We ran HSE06@PBE on the monoclinic GaAlS₃ (001) surface [C2/m] (13.8 Å thick) and found that its calculated minimum vertical band gap is 2.444 eV. We ran PET-OMat-S+D3(BJ) (machine-learned potential) on a neutral Te monovacancy (next to 4 Cd) in trigonal MgCd₂SeTe₂ [P3m1] (vs. pure elements, 24 atoms/cell) and found that its E_f is 2.4 eV. When the tetragonal Mo₂Ga₅ (100) surface [P4/mbm] (9.1 Å thick) is calculated with LDA (remark: doubtful: it includes the strain energy of another functional's geometry), the γ_surf is 1.8 J m⁻². When Ta2NbP3 [Amm2] is calculated with PBEsol, the volume is 16 Å³/atom. When Mo3SSe5 [Cm] is calculated with GLLB-SC, the hole effective mass mh* harmonically averaged over directions is 0.952 m_e. We ran PBEsol on rocksalt silver monochloride [Fm3̄m] and found that its calculated band-gap energy is 0.7 eV. In the lab, AgCl (Fm-3m) shows a band gap of 3.25 eV. When a sheet of MnPtSeS3 is calculated with HSEsol, the magnetization M is 0.5 μB per atom. We ran rev-vdW-DF2 on an isolated sheet of orthorhombic WMoSe₄ [Pmmn] (1L) and found that its cleavage energy is 0.4 J m⁻². When orthorhombic HfTi₂N₃ [Immm] is calculated with SevenNet-l3i5 (machine-learned potential), the formation energy is -1.8 eV/atom. When an isolated sheet of tetragonal germanium disulphide [P4₂/nmc] (4-layer) is calculated with HSE06@PBE, the calculated band-gap energy is 2.2 eV. Experimentally, bulk GeS2 (amorphous, glass) has an optical gap of 3.2 eV (approximate). We ran PET-MAD-S 1.6+D3(BJ) (machine-learned potential) on a sheet of Zr3ClF5 (remark: doubtful: the cell and its end members may not have kept one structure) and found that its mixing enthalpy ΔH_mix with respect to ZrCl₂ and ZrF₂ in the same 2D structure is -20.02 meV atom⁻¹. When trigonal SnPtS₄ [P3m1] is calculated with HSEsol, the calculated largest spacing between adjacent energy levels near the Fermi level is 1.359 eV and the calculated energy gap between occupied and unoccupied states is 1.359 eV. We ran HSE06@PBE on the cubic barium yttrium niobate (110) surface [Fm3̄m] (11.9 Å thick) and found that its calculated minimum vertical band gap is 3.960 eV. In experiments on bulk Ba2YNbO6 (Fm-3m), the band gap is 3.8 eV (powder, diffuse reflectance). When the anatase titanium(IV) oxide (100) surface [I4₁/amd] (7.6 Å thick) is calculated with HSE06, the electron affinity is 4.3 eV. In experiments on TiO2 (anatase, I41/amd), the electron affinity is 4.1 eV (conduction band minimum relative to vacuum). When the (10-10) surface of LuF3 [P-3m1] (13.4 Å film) is calculated with HSE06@PBE, the calculated band-gap energy is 9.5 eV. We ran PBEsol on the (110) surface of rock-salt HfN [Fm-3m] (6.4 Å film) and found that its γ_surf is 3.1 J m⁻². We ran PET-MAD-S 1.6 (machine-learned potential) on TaNbW2Si8 [P-1] and found that its shear sound speed (polycrystalline) is 4.241 km s⁻¹ and its Debye characteristic temperature from elastic data is 577.6 K. We ran PBE on a neutral Ni monovacancy in δ-Al₃Ni₂ [P3̄m1] (periodic cell with 30 atoms) and found that its avg. 1NN radial relaxation around the defect (+ outward, − inward) is -0.005 Å and its largest displacement magnitude among host-lattice atoms is 0.080 Å. When the orthorhombic WGeSi (100) surface [Ibam] (4.0 Å thick) is calculated with PBEsol, the mean nearest-neighbour distance is 2.535 Å, the slab thickness between the outermost nuclei is 2.726 Å and the closest atom–atom distance is 2.455 Å. When rhombohedral TlIn [R3̄m] is calculated with PBE, the lattice parameter a is 3.458 Å, the lattice parameter c is 16.97 Å, the ρ_calc is 9.048 g/cm³, the mean nearest-neighbour distance is 3.458 Å and the closest atom–atom distance is 3.458 Å. When Cd4STeSe2 [Pm] is calculated with Stillinger-Weber (force field), the shear sound speed (polycrystalline) is 2.280 km s⁻¹ and the Debye characteristic temperature from elastic data is 247.4 K. When the rhombohedral CoAg (101̄0) surface [R3̄m] (3.9 Å thick) is calculated with LDA, the E_vac − EF is 4.8 eV. We ran PBEsol on an isolated sheet of Ge₄S₂SeTe and found that its lattice parameter a is 3.910 Å, its b lattice parameter is 8.221 Å and its separation of the outermost nuclei along the surface normal is 2.768 Å. When monoclinic GaAl₃PAs₃ [Pm] is calculated with PBEsol+D3 (remark: doubtful: it includes the strain energy of another functional's geometry), the formation energy is -0.4 eV/atom.